- Al6 La2 Pd5 Pt3 [Pm]: mBEEF (remark: doubtful: it includes the strain energy of another functional's geometry) ΔH_f -1.09 eV per atom
- ordered Mg0.5Zn0.5Sn2O3 [Cm]: r2SCAN (remark: doubtful: it includes the strain energy of another functional's geometry) ΔH_f -1.54 eV per atom
- antiferrodistortive SrTiO3: SevenNet-0 (machine-learned potential) ΔH_f -3.18 eV per atom; vs lab value: SrTiO3 (Pm-3m): formation enthalpy -1671 kJ/mol (298 K, Kubaschewski's thermochemical tables)
- AlIn4P3Sb2 [Imm2]: r2SCAN ΔH_f -0.33 eV per atom